Simulation summary

r2SCAN run on Ti2O2N (#12) finished: rigidity modulus = 106 GPa, elastic modulus = 272 GPa
r2SCAN run on Sc2LuNdO6 (#11) finished: mass per unit volume = 6.73 g/cm³, decomposition energy (negative if stable) = 34 meV per atom
r2SCAN+U run on Fe2BaO4 (#14) finished: formation enthalpy = -2.2 eV/atom
linear response in r2SCAN run on Mo2Nb2C3 (#12), spin-orbit: if heavy finished: electron-phonon coupling constant λ = 0.69
r2SCAN+rVV10 run on AgBa8P5 (#1) finished: formation enthalpy = -1.2 eV/atom
r2SCAN run on Fe2Mn3N3 (#139) finished: bulk modulus B = 146 GPa
r2SCAN run on Bi2TeSe2(11-20) (#160) finished: surface energy per unit area = 0.4 J/m^2
r2SCAN run on BeCu2SiSe4 (#121) finished: mass per unit volume = 5.06 g/cm³, decomposition energy (negative if stable) = 37 meV per atom, crystal binding energy relative to isolated atoms = 3.77 eV/atom
G₀W₀@r2SCAN (with r2SCAN's spin-orbit coupling added) run on KTaO3 (Pm-3m) finished: calculated min. direct gap (G0W0, incl. SOC) = 4.39 eV, calculated G0W0+SOC direct–fundamental gap difference = 0.65 eV
r2SCAN run on W2Sn3O9 (#198) finished: formation enthalpy = -1.8 eV/atom
r2SCAN+rVV10 run on Zr2Sc3 (#63) finished: bulk modulus B = 71 GPa
r2SCAN+U run on AlCuO2 (#119) finished: volume per atom = 12 Å³ per atom; vs measured: AlCuO2 (R-3m): volume 10.04 Å³/atom (diffraction)